Simulation summary

* Al$_3$SbAs$_2$ in P3m1, under +4.5% shear between [11$\bar{2}$0] and [1$\bar{1}$00]: PET-OMat-S (machine-learned potential) (remark: without LO-TO splitting) highest optical phonon frequency at Γ 354 cm^-1
* A15 V3Pb in Pm-3n: MS2 (remark: doubtful: it includes the strain energy of another functional's geometry) ΔH$_f$ 0.15 eV per atom
* ordered Hf$_{1.5}$Ti$_{1.5}$C$_2$ in P3m1, P = 4 GPa: TPSS N(E) within ~0.2 eV of E$_F$ 0.402 states/eV per atom
* NiO in Fm-3m, +2.4% biaxial strain in the (001) plane: rigid-ion Morse (force field) (remark: not the ground state) strain energy E$_s$ 11.28 meV atom⁻¹, average of the two in-plane principal stresses (tension taken as positive) 7.652 GPa
* monoclinic zirconia in P2$_1$/c, +0.75% axial strain in the [010] direction: PET-MAD-S 1.6 (machine-learned potential) volume per atom 11.8 Å³/atom; vs expt.: unstrained ZrO2 (P21/c): volume 11.73 Å³/atom (298 K, diffraction)
* PbHgCu$_2$Te$_4$ in I$\bar{4}$2m: revPBE+D3(BJ) (remark: doubtful: it includes the strain energy of another functional's geometry) ΔH$_f$ 0.05 eV per atom
* RbInS2 in I4/mcm: PBEsol effective mass of electrons 0.27 m_0
* cubic barium titanate, (001) in-plane biaxial strain of +1.6%: PBE calculated density 5.798 g/cm^3, average nearest-neighbor distance 2.187 angstrom, d$_{min}$(O–first shell) 1.992 angstrom, longest O bond length in the first coordination shell 2.047 angstrom, relative change in the (001) interplanar spacing -1.102 %; vs expt.: unstrained BaTiO3 (cubic perovskite, Pm-3m): density 6 g/cm³ (approximate)